Computed values

PBEsol run on Si: the Si(001) surface with 1 Cl, 3 Ge and 2 Si added, structure 66a23a finished: energy relative to the starting structure = -0.39 eV
band alignment in G0W0 (on r2SCAN's bands) run on wurtzite BP [P63mc], (10-10) surface finished: G0W0 ionization potential = 5.68 eV, one-shot GW electron affinity at the most stable facet = 3.81 eV
DFT (PBEsol) run on OsRe₄TiN₂ [No. 164], compare: mixture finished: V_PBEsol = 11.94 Å3/atom, PBEsol formation enthalpy ΔHf at 0 K = -0.511 eV/atom
DFT (r2SCAN) run on Ca₃BN₃ [No. 123] finished: atomic volume = 14.6 Å3/atom [experimental value: volume 14.78 Å³/atom (diffraction)]
DFT (r2SCAN) run on Heusler Pd₂MgSb(110) surface finished: surface formation energy = 0.78 J m-2
r2SCAN+rVV10 run on AlInO₃ [No. 194] finished: crystal density = 5.84 g/cm³, E_compound − E_competing phases = 31 meV per atom, cohesive energy per atom = 5.60 eV/atom
optB86b-vdW run on TiTeSe4 [Cmcm] finished: atomic volume = 25.9 Å3/atom
DFT (PBE) run on Rh₂LaAs₂(101) surface [No. 129] finished: workfunction = 3.04 eV
DFT (r2SCAN) run on MoGaAl4 [C2221] finished: total magnetic moment per atom = 0.00 μB/atom
drift-diffusion with the PBEsol/HSE06 barrier run on ZrN/HfO₂ (2.3 nm)/SiO₂ (0.7 nm) stack with 1 Ti and 1 Zr in the cap plane, 3 vacancies in the oxygen plane, 4 vacancies in the contact plane and 3 O in the second plane finished: gate-source threshold voltage = -0.179 V
DFT (r2SCAN) run on ZrHfSb [No. 139] finished: enthalpy of formation = -0.59 eV/atom
DFT (r2SCAN) run on KHg2-type Al₂Sr finished: calculated band gap = 0.00 eV